Simulation summary

With r²SCAN, we obtain for Ca3Au4Al4 [I-43m] an atomic volume of 22.0 Å³/atom. With r²SCAN, we obtain for Li2Cd2SbP [R3m] an atomic volume of 21.8 Å³/atom. Calculations on Sr2CaSi2 [Immm] with r²SCAN yield an atomic volume of 29.4 Å³/atom. Calculations on TiV3Fe4 [P4/mmm] with r²SCAN yield an atomic volume of 12.9 Å³/atom. With r²SCAN, we obtain for Y6Rh2N [P2_1/c] an atomic volume of 23.7 Å³/atom. With r²SCAN, we obtain for ordered Ti3Ga0.75Al0.25 [P4/mmm] an atomic volume of 16.3 Å³/atom. Calculations on C2H7N4O5PZn [P2_1/c] with r²SCAN+rVV10 yield an atomic volume of 8.7 Å³/atom. Calculations on Ba4PdCu3 [Pmm2] with r²SCAN yield an atomic volume of 32.4 Å³/atom. With r²SCAN+rVV10, we obtain for Rb3Ca2Br6F [I4/mmm] an atomic volume of 34.5 Å³/atom. Calculations on Ti6Pd5Al [Immm] with r²SCAN yield an atomic volume of 15.5 Å³/atom. Calculations on Sr6PdAg2 [P2_1/c] with r²SCAN yield an atomic volume of 39.2 Å³/atom. Calculations on C13H16O2 [P-1] with r²SCAN+rVV10 yield an atomic volume of 7.9 Å³/atom. Calculations on Sc6ZrSn [P4/mmm] with r²SCAN yield an atomic volume of 23.9 Å³/atom. Calculations on MnCoIrGa [F-43m] with r²SCAN yield an atomic volume of 13.1 Å³/atom. Calculations on NaBaCuF6 [P312] with r²SCAN yield an atomic volume of 15.8 Å³/atom. Calculations on Sc3P2Se [I4/mmm] with r²SCAN yield an atomic volume of 19.2 Å³/atom. Calculations on Cr4V2O9 [P-3c1] with r²SCAN+U yield an atomic volume of 9.9 Å³/atom. Experiment gives Mo2NiB2 (Immm) a volume of 10.23 Å³/atom (diffraction). With r²SCAN, we obtain for Mo2NiB2 [Immm] an atomic volume of 10.2 Å³/atom. With r²SCAN, we obtain for ThPt2 [I4/mmm] an atomic volume of 21.1 Å³/atom. Calculations on MgHf(SO4)3 [R3c] with r²SCAN yield an atomic volume of 14.5 Å³/atom. Calculations on Pd2RhTe6 [C2/m] with r²SCAN+rVV10 yield an atomic volume of 24.6 Å³/atom. Calculations on Rh2Ir3Pt2 [Cmmm] with r²SCAN yield an atomic volume of 14.7 Å³/atom. Calculations on Na3La5Cl18 [P-6] with r²SCAN+rVV10 yield an atomic volume of 24.6 Å³/atom. Calculations on MgNiPtGa [I-4m2] with r²SCAN yield an atomic volume of 13.8 Å³/atom. With r²SCAN, we obtain for Mg2Ga6Sn [Imm2] an atomic volume of 20.0 Å³/atom. With r²SCAN, we obtain for Zr2TaNbGe2 [Immm] an atomic volume of 18.6 Å³/atom. Calculations on LiC4PN4F2 [Pbcm] with r²SCAN yield an atomic volume of 16.4 Å³/atom. With r²SCAN, we obtain for Cs3TmF6 [P-1] an atomic volume of 23.3 Å³/atom. With r²SCAN, we obtain for Ca5PtAu4 [P4/mmm] an atomic volume of 22.9 Å³/atom. With r²SCAN+rVV10, we obtain for WMo2Te2Se2S2 [P3m1] an atomic volume of 21.9 Å³/atom. With r²SCAN, we obtain for Ba2Pt4Ga3Al [P-4m2] an atomic volume of 21.0 Å³/atom. Calculations on VMn6Al5 [Immm] with r²SCAN yield an atomic volume of 14.0 Å³/atom.